Simulation summary

| Compound | Symmetry | System | experiment | Functional | Result |
|---|---|---|---|---|---|
| CoPa<sub>2</sub>O<sub>6</sub> | I4/mmm | - | - | r²SCAN+U | density 9.28 g/cm³ |
| Rb3Ag2Cl7 | I4/mmm | - | - | r²SCAN+rVV10 | density 3.61 g/cm³; energy above competing phases 1 meV/atom; cohesive energy 3.02 eV/atom; states at Fermi level 0.18 per eV per atom |
| Sr2MnTcO6 | P4/mmm | - | - | r²SCAN+U | largest atomic moment 2.85 μB; magnetisation 0.00 T; size of the spin polarisation at Fermi level 0.0 %; lead of parallel spins over the best other order -13 meV per magnetic atom |
| Sc<sub>2</sub>Hf<sub>5</sub>O<sub>13</sub> | P1 | - | - | DFT (PBE) | density 8.56 g/cm³; energy above competing phases 41 meV/atom; cohesive energy 7.49 eV/atom |
| EuClF | P4/nmm | - | - | the free ion's multiplets | free f ion's effective moment at 300 K 7.9 μB |
| Mg<sub>2</sub>ZrBr<sub>6</sub> | P3m1 | species: ZrBr4, start: crystal | - | rev-vdW-DF2 | mass that the first step gives off as ZrBr4 29.9 % |
| Ca<sub>12</sub>Pt<sub>2</sub>Cd<sub>3</sub> | I4/mmm | - | - | DFT (r2SCAN) | net magnetic moment 0.00 μB/atom |
| CaMnF<sub>5</sub> | C2/c | - | CaMnF5 (P2/c): volume 14.28 Å³/atom (293 K, diffraction) | DFT (PBE) | volume 15.0 Å³/atom |